## Cd3SnSe4 (cadmium tin selenide) [No. 121]
LDA results
remark: without LO-TO splitting
maximum zone-center phonon frequency (no LO-TO splitting): 198 cm⁻¹

## AuMnO2 (gold manganese oxide) [No. 12]
HSE results
remark: not the ground state; without LO-TO splitting
maximum zone-center phonon frequency (no LO-TO splitting): 678 cm⁻¹

## MgY4Se7 [Cm], +2% uniaxial strain along [010]
r²SCAN results
remark: doubtful: the cells may differ in a second way, such as a distortion that only some of them made, so their differences needn't come from the stated change; without LO-TO splitting
maximum zone-center phonon frequency (no LO-TO splitting): 242 cm⁻¹

## CsPbTlCl6 (cesium lead thallium chloride) [No. 149], +2% biaxial strain in the (11-20) plane, other dimensions held
GGA-PBEsol results
remark: without LO-TO splitting
maximum zone-center phonon frequency (no LO-TO splitting): 231 cm⁻¹

## Ni3CuAl2 [P3m1]
EAM (force field) results
remark: doubtful: it relaxed to a cell whose proportions differ from the given one's by over 8%; without LO-TO splitting
maximum zone-center phonon frequency (no LO-TO splitting): 302 cm⁻¹

## MnCo2Zn4 intermetallic [No. 166]
r²SCAN results
remark: without LO-TO splitting
maximum zone-center phonon frequency (no LO-TO splitting): 248 cm⁻¹

## ordered HgS0.8Te0.2 [No. 119]
SevenNet-0 (machine-learned potential) results
remark: without LO-TO splitting
maximum zone-center phonon frequency (no LO-TO splitting): 240 cm⁻¹

## Nb2AuC [R-3m], +0.5% biaxial strain in the (10-10) plane
MACE-MPA-0 (machine-learned potential) results
remark: without LO-TO splitting
maximum zone-center phonon frequency (no LO-TO splitting): 453 cm⁻¹

## La4S2TeSeH4 [No. 12], +0.75% biaxial strain in the (010) plane
r²SCAN results
remark: without LO-TO splitting
maximum zone-center phonon frequency (no LO-TO splitting): 1044 cm⁻¹

## BaAu2P4 (barium gold phosphide) [No. 70], +2% biaxial strain in the (010) plane, other dimensions held
r²SCAN results
remark: without LO-TO splitting
maximum zone-center phonon frequency (no LO-TO splitting): 450 cm⁻¹

## MgAgGaSe3 [Cm]
r²SCAN results
remark: without LO-TO splitting
maximum zone-center phonon frequency (no LO-TO splitting): 302 cm⁻¹

## Ge7Si3 [R3m], +2.4% biaxial strain in the (11-20) plane
MACE-MPA-0 (machine-learned potential) results
remark: without LO-TO splitting
maximum zone-center phonon frequency (no LO-TO splitting): 359 cm⁻¹

## Ti2PtSi2 [Immm]
GGA-PBEsol results
remark: without LO-TO splitting
maximum zone-center phonon frequency (no LO-TO splitting): 528 cm⁻¹

## ε-TaN [No. 189]
HSE results
remark: without LO-TO splitting
maximum zone-center phonon frequency (no LO-TO splitting): 713 cm⁻¹

## AlHI [No. 71]
r²SCAN results
remark: doubtful: it relaxed to a cell whose proportions differ from the given one's by over 8%; without LO-TO splitting
maximum zone-center phonon frequency (no LO-TO splitting): 4395 cm⁻¹

## CN2OS2 [P212121]
r2SCAN+D3(BJ) results
remark: without LO-TO splitting
maximum zone-center phonon frequency (no LO-TO splitting): 2219 cm⁻¹

## HfTiMnRh intermetallic [No. 99]
r²SCAN results
remark: without LO-TO splitting
maximum zone-center phonon frequency (no LO-TO splitting): 326 cm⁻¹

## Ga5AlN6 [Cmmm]
PET-OMat-S (machine-learned potential) results
remark: without LO-TO splitting
maximum zone-center phonon frequency (no LO-TO splitting): 609 cm⁻¹

## La4Fe2Zn2BC [No. 139]
GGA-PBEsol results
remark: without LO-TO splitting
maximum zone-center phonon frequency (no LO-TO splitting): 723 cm⁻¹

## KO3Cl phase I
GGA-PBEsol results
remark: without LO-TO splitting
maximum zone-center phonon frequency (no LO-TO splitting): 936 cm⁻¹
lab value: highest zone-centre phonon 982 cm⁻¹ (Raman)

## Zr6AuGa intermetallic [No. 200]
SevenNet-l3i5 (machine-learned potential) results
remark: without LO-TO splitting
maximum zone-center phonon frequency (no LO-TO splitting): 188 cm⁻¹

## IrB (iridium boride) [No. 194]
GGA-PBEsol results
remark: without LO-TO splitting
maximum zone-center phonon frequency (no LO-TO splitting): 663 cm⁻¹

## AgCu2AsSe4 [No. 121], on the lattice of AgCu2AsS4
GGA-PBEsol results
remark: without LO-TO splitting
maximum zone-center phonon frequency (no LO-TO splitting): 306 cm⁻¹

## Hf2GaBi3 intermetallic [No. 115], -1.5% biaxial strain in the (001) plane
r²SCAN results
remark: without LO-TO splitting
maximum zone-center phonon frequency (no LO-TO splitting): 181 cm⁻¹

## Rh4Ni [I4/m], at 5 GPa
MACE-MPA-0 (machine-learned potential) results
remark: without LO-TO splitting
maximum zone-center phonon frequency (no LO-TO splitting): 209 cm⁻¹

## CsIrTe2 [R-3m]
GGA-PBEsol results
remark: without LO-TO splitting
maximum zone-center phonon frequency (no LO-TO splitting): 177 cm⁻¹

## Al6P5As [No. 21], at 3 GPa
r²SCAN results
remark: without LO-TO splitting
maximum zone-center phonon frequency (no LO-TO splitting): 469 cm⁻¹

## Lu3RhNi2 intermetallic [No. 123]
SevenNet-l3i5 (machine-learned potential) results
remark: without LO-TO splitting
maximum zone-center phonon frequency (no LO-TO splitting): 140 cm⁻¹

## ordered Ga0.5Al0.5As0.75Sb0.25 [No. 5]
GGA-PBEsol results
remark: without LO-TO splitting
maximum zone-center phonon frequency (no LO-TO splitting): 348 cm⁻¹

## CdSnSe (cadmium tin selenide) [No. 156]
LDA results
remark: without LO-TO splitting
maximum zone-center phonon frequency (no LO-TO splitting): 143 cm⁻¹

## In7N3Sb4 [No. 146], at 2 GPa
PET-OMAD-S (machine-learned potential) results
remark: without LO-TO splitting
maximum zone-center phonon frequency (no LO-TO splitting): 503 cm⁻¹

## CaNi3ZnAl [P2/m]
GGA-PBEsol results
remark: without LO-TO splitting
maximum zone-center phonon frequency (no LO-TO splitting): 370 cm⁻¹